DFT results

compound  symmetry  functional  remark  result  observed
SnNbS2  P63/mmc  DFT (PBE)  -  volume per atom 21.4 A^3/atom  volume = 20.78 Å³/atom (diffraction)
PbSi2O6  C2/c  r2SCAN+rVV10  -  crystal density 5.26 g cm⁻³; decomposition energy (negative if stable) 65 meV atom⁻¹; cohesive energy of the solid 5.63 eV atom⁻¹  -
ZrAu₂Hg  Fm-3m  r2SCAN meta-GGA  -  enthalpy of formation -0.39 eV atom⁻¹  -
CaThAsI3  P21/m  r2SCAN+rVV10  -  calculated direct band gap 1.42 eV  -
WS2: monolayer WS2 with 1 O and 2 H added, and 2 W removed, structure f2b846  -  Ours   (PBEsol)  -  energy relative to the starting structure -1.54 eV  -
NaEr(PO₄)F  C2/m  r2SCAN meta-GGA  4f levels left out  calculated direct band gap 6.58 eV  -
CaZrV₂O₈  I-4m2  r2SCAN meta-GGA  -  Eb (hydrogenic donor) 90.98 meV; orbit radius of a donor electron in the hydrogenic model 5.4 Å; static dielectric constant for point-charge screening 15.1  -
NaCa2PdH5  I4/mcm  r2SCAN meta-GGA  -  magnetization M 0.00 μB/atom  -
cubic BN, doped with 10^19.25 cm⁻³ Be, grown at 1700 °C with anion share 1  -  Ours   (r2SCAN)  in holes, at the solubility limit  log10 of the doping limit per cubic centimeter 19.56  -
MgRh₆P₄  P-6m2  r2SCAN meta-GGA  -  volume per atom 13.7 A^3/atom  volume = 13.69 Å³/atom (diffraction)
wadeite-type K₂Si₄O₉  -  r2SCAN meta-GGA  -  volume per atom 12.0 A^3/atom  volume = 12.00 Å³/atom (diffraction)
LaPt(111) surface  Cmcm  r2SCAN+rVV10  -  WF 3.03 eV  -